Calculated properties

When iron platinum [Pm-3m, No. 221] is calculated with LDA (VWN) (remark: not the ground state), the density of states within about 0.2 eV of the Fermi level is 1.507 states/eV per atom, the mean Fermi velocity is 2.974 10⁵ m/s, the spin polarisation near the Fermi level is -82.27 % and the largest spin moment on one atom is 2.961 μB. In experiments on FePt (CuAuI type, P4/mmm), the ordered moment is 2.8 μB (for Fe, 300 K, atomically ordered). We ran PBE+D3(BJ) on In9Al2GaTe3Se9 [P31m] (+2% biaxial strain in the (0001) plane, other dimensions held) (remark: doubtful: the gap is so narrow that the bands may be inverted) and found that its hole mass (harmonic mean over directions) is 0.103 m_e. We ran PBE on ordered Hf<sub>0.5</sub>Ti<sub>0.5</sub>VO<sub>4</sub> [C222, No. 21] ((010) biaxial strain, ε = -1%) and found that its net moment is 0.17 μB/atom. When the Au-Fe compound Au<sub>3</sub>Fe [C2/m, No. 12] is calculated with PBEsol, the energy of formation is 0.13 eV/atom. When Cu3Au-type PdAu<sub>3</sub> (uniaxial strain ε = +1.5% along [001]) is calculated with PET-OMat-S (machine-learned potential), the volume is 17.2 Å³/atom. When β-tin(II) fluoride [P2<sub>1</sub>2<sub>1</sub>2<sub>1</sub>, No. 19] is calculated with PBEsol, the density is 4.965 g/cm³, the mean distance to the nearest neighbour is 2.131 Å, the lattice constant a is 5.053 Å, the lattice constant b is 5.076 Å, the lattice constant c is 8.174 Å and the shortest distance from Sn to another atom is 2.131 Å. As measured, it has a = 4.989, b = 5.139, c = 8.478 Å (powder, diffraction, on the paper's own axes). As measured, SnF2 (C2/c) has a density of 4.85 g/cm³ (293 K). We ran SevenNet-l3i5 (machine-learned potential) on ordered Ga<sub>0.625</sub>Al<sub>0.375</sub>As<sub>0.5</sub>Sb<sub>0.5</sub> [Cm, No. 8] (remark: without LO-TO splitting) and found that its top optical phonon is 313 cm-1. We ran MACE-MPA-0 (machine-learned potential) on barium hafnium sulfide [I4/mcm, No. 140] and found that its energy of formation is -1.84 eV/atom. We ran PBE+D3(BJ) on In<sub>9</sub>Ga<sub>3</sub>Se<sub>6</sub>TeS<sub>5</sub> [P31m, No. 157] (-3% equibiaxial strain in (0001), other strain components zero) and found that its mean electron mass is 0.13 m_e. When willemite-II silicon nitride (ε = +3% along [001], all other strain components zero) is calculated with PBE (remark: doubtful), the hole mass (harmonic mean over directions) is 1.387 m_e. When ScYN2 [P3m1] (at 3 GPa) is calculated with PBE, the calculated smallest direct gap is 1.987 eV. We ran SCAN on ferric oxychloride [P2/c, No. 13] (remark: doubtful) and found that its hole mass (harmonic mean over directions) is 1.629 m_e. We ran r2SCAN on a two-dimensional crystal of TiPbSe<sub>2</sub>Te<sub>2</sub> (cell parameters taken from TiSnSe<sub>2</sub>Te<sub>2</sub>) and found that its density of states within about 0.2 eV of the Fermi level is 0.406 states/eV per atom. We ran PBE on disodium oxide [P6<sub>3</sub>/mmc, No. 194] (at 0.5 GPa) and found that its lattice constant a is 3.902 Å, its lattice constant c is 6.134 Å, its density is 2.545 g/cm³, its mean distance to the nearest neighbour is 2.410 Å and its mean distance from the O site to its 3 nearest neighbours is 2.253 Å. As measured, Na2O (Fm-3m) at ambient pressure has a density of 2.395 g/cm³. We ran revTPSS on double perovskite Ba<sub>2</sub>CaMoO<sub>6</sub> and found that its energy of formation is -2.72 eV/atom. When a two-dimensional crystal of ordered Cd<sub>0.5</sub>Zn<sub>0.5</sub>Cl<sub>2</sub> (biaxial in-plane strain ε = +2.4%) is calculated with MACE-MPA-0 (machine-learned potential), the lowest optical phonon at the zone centre (negative if imaginary) is 32.40 cm⁻¹. We ran PBE on AgSbS2 [R3m] and found that its elastic constant C13 is 46.04 GPa, its elastic constant C33 is 124.3 GPa, its elastic constant C44 is 8.97 GPa, its Poisson's ratio (Hill average) is 0.374, its longitudinal speed of sound in a polycrystal is 3.890 km/s and its transverse speed of sound in a polycrystal is 1.744 km/s. We ran PW91 on CaCu5-type LaCu5 [P6/mmm] and found that its volume is 15.8 Å³/atom. When cubic lead zirconium oxide [Pm-3m, No. 221] is calculated with PBEsol (remark: without LO-TO splitting), the top optical phonon is 556 cm-1. When InAlPAs [R3m] is calculated with PBEsol, the calculated smallest direct gap is 1.164 eV. When CaTi<sub>4</sub>Se<sub>8</sub> (calcium titanium selenide) [R-3m, No. 166] (cell parameters taken from CaTi<sub>4</sub>S<sub>8</sub>) is calculated with optB88-vdW, the calculated band gap is 0.00 eV. We ran PBE on titanium orthosilicate [C2, No. 5] ((100) biaxial strain, ε = +0.5%) and found that its lattice constant a is 9.214 Å, its lattice constant b is 5.314 Å, its lattice constant c is 9.335 Å, its density is 2.034 g/cm³, its mean distance to the nearest neighbour is 1.706 Å and its shortest distance from Ti to its first shell of neighbours is 1.813 Å. We ran PBEsol on bcc cesium (uniaxial strain ε = -0.8% along [001]) and found that its calculated band gap is 0.00 eV. In experiments on unstrained Cs (bcc, Im-3m), the band gap is 0 eV (a metal, no gap). When MgZnO2 [Pmn21] (+1% biaxial strain in the (001) plane) is calculated with PBE+D3(BJ), the volume is 12.7 Å³/atom.